{"formula": "GeS2", "sg": "P42/mnm", "xc": "r2SCAN+D3(BJ)", "cell volume per atom [Å³ per atom]": 19.6, "measured": "GeS2 (I-42d): volume 22.88 Å³/atom (diffraction)"}